DFT results

| formula | symmetry | system | theory | remark | result | observed |
|---|---|---|---|---|---|---|
| ScSbNi₂O₆ | R3, #146 | - | r2SCANh | not the ground state | maximum local spin moment 1.713 μ_B | ordered moment = 1.87 μB (trigonal corundum-related Ni3TeO6 type, for Ni, 1.7 K, neutron powder diffraction) |
| Ba₂IrZnO₆ | Fm3̄m, #225 | - | HSE06 | not the ground state | maximum local spin moment 1.401 μ_B | - |
| AgMnInTe₃ | P1, #1 | - | HSE06 | - | maximum local spin moment 4.459 μ_B | - |
| KGdTe₂ | R3̄m, #166 | +1.6% uniaxial strain along [0001] | LDA+U | - | maximum local spin moment 6.898 μ_B | - |
| DyHBr₂ | P6₃/mmc, #194 | - | LDA | - | maximum local spin moment 4.860 μ_B | - |
| alpha-oxygen | - | at 3 GPa | HSE06+D3(BJ) | - | maximum local spin moment 0.830 μ_B | - |
| Ba2CrSbO6 | Fm-3m | +1.5% biaxial strain in the (111) plane | r²SCAN | - | maximum local spin moment 2.600 μ_B; strain energy Es 6.396 meV per atom; half-trace of the in-plane stress tensor (compression negative) 5.075 GPa | - |
| Sr2CoZnO2Se2 | P3m1 | -0.5% uniaxial strain along [11-20] | r²SCAN | not the ground state | maximum local spin moment 2.337 μ_B; strain energy Es 0.135 meV per atom; uniaxial stress σ (positive in tension) -0.423 GPa | - |
| Tl₂VF₆ | Fm3̄m, #225 | +0.8% uniaxial strain along [111] | PBEsol+SOC | - | maximum local spin moment 0.962 μ_B; largest magnitude of the atomic orbital moment μL 0.068 μ_B | - |
| TiNbO₄ | I4̄m2, #119 | -2% uniaxial strain along [001] | HSE06 | - | maximum local spin moment 0.576 μ_B | - |
| Sr2LaFeO6 | Fm-3m | - | PBEsol+U | not the ground state | maximum local spin moment 3.119 μ_B | - |
| Zr₂Co₂Au | Immm, #71 | - | r2SCAN+SOC | - | maximum local spin moment 0.929 μ_B; largest magnitude of the atomic orbital moment μL 0.045 μ_B | - |
| CoCr2SnO6 | R3 | - | HSE06 | - | maximum local spin moment 2.663 μ_B | - |
| monoclinic wolframite-type copper tungstate | - | - | HSE06 | not the ground state | maximum local spin moment 0.790 μ_B | CuWO4 (triclinic cuproscheelite, P-1): ordered moment = 0.67 μB (for Cu) |
| NiC₂N₂SeS | Cm, #8 | +3% uniaxial strain along [010] | LDA | - | maximum local spin moment 1.234 μ_B | - |
| PtNi₃O₆ | R3, #146 | - | AM05 | - | maximum local spin moment 1.238 μ_B | - |
| Ba2ScRuO6 | Fm-3m | - | PBEsol | not the ground state; doubtful: differences from other cells or methods may come from unequal k-meshes, smearings or other settings | maximum local spin moment 1.309 μ_B | ordered moment = 2.04 μB (for Ru, 3 K, neutron powder diffraction) |
| Mn3HgS3Te | Pmm2 | - | HSE06 | not the ground state | maximum local spin moment 4.569 μ_B | - |
| iron tetrachloride | Cmmm, #65 | - | SCAN+rVV10 | - | maximum local spin moment 3.305 μ_B | - |
| YCrF6 | R-3 | -1.5% biaxial strain in the (0001) plane | r²SCAN | - | maximum local spin moment 2.550 μ_B; strain energy Es -1.915 meV per atom; half-trace of the in-plane stress tensor (compression negative) 0.414 GPa | - |
| GdScO2 | R-3m | at 12 GPa | HISS | - | maximum local spin moment 6.923 μ_B | - |
| Ba₂LaRuO₆ | R3̄, #148 | -1% uniaxial strain along [11-20] | WC | not the ground state | maximum local spin moment 1.858 μ_B | unstrained Ba2LaRuO6 (P-1): ordered moment = 1.96 μB (powder, for Ru, neutron diffraction) |
| Cd₂MnI₅Cl | Cm, #8 | +3% uniaxial strain along [100], other dimensions held | LDA+U | - | maximum local spin moment 4.556 μ_B | - |
| barium iron tantalate | Fm3̄m, #225 | - | MN15-L | not the ground state | maximum local spin moment 4.275 μ_B | - |